[DFT-HSE06] CaFe2O4-type BaHo2O4 (remark: 4f levels left out): calculated minimum direct band gap = 4.77 eV
[DFT-HSE06] tetragonal K2MgSnTe4 in I-42m, tetragonal: calculated minimum direct band gap = 1.89 eV, calculated band-gap energy (incl. SOC) = 1.60 eV, D_calc = 4.33 g/cm³, energy relative to the most stable decomposition products = -18 meV per atom
[DFT-HSE06] tetragonal Ag2CdSnTe4 in I-4, tetragonal: calculated minimum direct band gap = 0.81 eV, calculated band-gap energy (incl. SOC) = 0.57 eV, D_calc = 5.81 g/cm³, energy relative to the most stable decomposition products = -11 meV per atom
[DFT-HSE06] orthorhombic Cu2CdSiTe2S2 in Fmm2, orthorhombic: calculated minimum direct band gap = 1.25 eV, calculated band-gap energy (incl. SOC) = 1.13 eV
[DFT-HSE06] triclinic AgSn8W7O32 in P1, triclinic: calculated minimum direct band gap = 1.53 eV
[DFT-HSE06] cubic Ca3Bi2Ge3O12 in Ia-3d, cubic: calculated minimum direct band gap = 4.06 eV, calculated band-gap energy (incl. SOC) = 3.59 eV, D_calc = 5.74 g/cm³, energy relative to the most stable decomposition products = 50 meV per atom
[DFT-HSE06] Cu3VS4 in P-43m: calculated minimum direct band gap = 2.38 eV, D_calc = 3.78 g/cm³, energy relative to the most stable decomposition products = -101 meV per atom; vs expt.: density 3.92 g/cm³ (sulvanite, calculated from unit cell, X-ray)
[DFT-HSE06] trigonal Ge3SiO8 in P3221, trigonal: calculated minimum direct band gap = 5.88 eV, calculated band-gap energy (incl. SOC) = 5.85 eV
[DFT-HSE06] orthorhombic Cs2ZnBr4 in Pnma, orthorhombic: calculated minimum direct band gap = 5.16 eV, calculated band-gap energy (incl. SOC) = 5.04 eV
[DFT-HSE06] TbBiCl6 in Amm2 (remark: 4f levels left out): calculated minimum direct band gap = 4.17 eV
[DFT-HSE06] triclinic MoNCl3 in P-1, triclinic: calculated minimum direct band gap = 2.75 eV
[DFT-HSE06] monoclinic ZnAlSiSb3 in Cm, monoclinic: calculated minimum direct band gap = 0.71 eV, calculated band-gap energy (incl. SOC) = 0.29 eV
[DFT-HSE06] orthorhombic RbCu2TaSe4 in Ama2, orthorhombic: calculated minimum direct band gap = 2.61 eV, calculated band-gap energy (incl. SOC) = 2.56 eV
[DFT-HSE06] GaAl2N3 in Cm: calculated minimum direct band gap = 4.71 eV, D_calc = 4.28 g/cm³, energy relative to the most stable decomposition products = 6 meV per atom; vs expt.: GaAl2N3 (alloy, P63mc): band gap 4.87 eV (film, optical transmittance and reflectance)
[DFT-HSE06] rhombohedral Ge2TeSe in R3m, rhombohedral: calculated minimum direct band gap = 0.90 eV, calculated band-gap energy (incl. SOC) = 0.64 eV
[DFT-PBEsol] Ba4BiInO8 in Cmmm: calculated minimum direct band gap = 1.63 eV
[DFT-HSE06] GeSi2O6 in C2/c: calculated minimum direct band gap = 5.90 eV, calculated band-gap energy (incl. SOC) = 5.75 eV
[DFT-HSE06] monoclinic BaSrGdNbO6 in P21, monoclinic: calculated minimum direct band gap = 4.65 eV
[DFT-HSE06] Na2HgSiTe4 in I-42m: calculated minimum direct band gap = 0.87 eV
[DFT-HSE06] monoclinic MoAs2Te2O10 in C2/c, monoclinic: calculated minimum direct band gap = 3.75 eV
[DFT-HSE06] rhombohedral Gd3InO6 in R-3, rhombohedral: calculated minimum direct band gap = 5.20 eV, calculated band-gap energy (incl. SOC) = 4.96 eV
[DFT-HSE06] hexagonal CdTe: calculated minimum direct band gap = 1.56 eV, calculated band-gap energy (incl. SOC) = 1.25 eV; vs expt.: CdTe (P63mc): band gap 1.47 eV (film, UV-Vis absorption)
[DFT-HSE06] SiS4O14 in P21/c: calculated minimum direct band gap = 7.40 eV
[DFT-HSE06] rhombohedral Bi3SbTe6 in R3m, rhombohedral: calculated minimum direct band gap = 0.74 eV
[DFT-HSE06] tetragonal Ag2HgSnTe4 in I-42m, tetragonal: calculated minimum direct band gap = 0.27 eV
[DFT-HSE06] rhombohedral Li2Co3NbO8 in R-3m, rhombohedral: calculated minimum direct band gap = 3.65 eV
[DFT-HSE06] monoclinic Bi2TeO6 in C2/c, monoclinic: calculated minimum direct band gap = 3.08 eV, calculated band-gap energy (incl. SOC) = 2.87 eV, D_calc = 7.35 g/cm³, energy relative to the most stable decomposition products = 128 meV per atom
[DFT-HSE06] monoclinic Pb3Tb14Se24 in C2, monoclinic (remark: 4f levels left out): calculated minimum direct band gap = 2.55 eV
[DFT-HSE06] wurtzite BP in P63mc, hexagonal: calculated minimum direct band gap = 3.62 eV; vs expt.: BP (F-43m): smallest direct gap 4.25 eV (film, photo- and electroreflectance)
[DFT-HSE06] tetragonal SrZnSe2 in P-4m2, tetragonal: calculated minimum direct band gap = 2.37 eV
[DFT-HSE06] orthorhombic BaCd2O3 in Pmmn, orthorhombic: calculated minimum direct band gap = 2.55 eV, D_calc = 7.08 g/cm³, energy relative to the most stable decomposition products = 14 meV per atom
[DFT-HSE06] tetragonal Sn3O4 in P42/mbc, tetragonal: calculated minimum direct band gap = 2.44 eV